Computed values

| Formula | Symmetry | System | observed | Theory | Remark | Result |
|---|---|---|---|---|---|---|
| Co2 Zr1 | Fd-3m, cubic | - | volume = 13.89 Å³/atom (diffraction) | CHGNet 0.3.0 (machine-learned potential) | - | volume 13.7 Å³/atom |
| ordered Ba0.5Sr0.5Zr0.5Ti0.5O3 | Pmm2, orthorhombic | - | - | rigid-ion Morse (force field) | doubtful | volume 13.6 Å³/atom |
| Li2ClBr | P3m1 | -1% biaxial strain in the (0001) plane | - | PET-MAD-S 1.6 (machine-learned potential) | - | volume 22.4 Å³/atom |
| Ag1 K1 O1 | I4/mmm, tetragonal | - | - | r²SCAN | - | electron effective mass 0.62 m_e |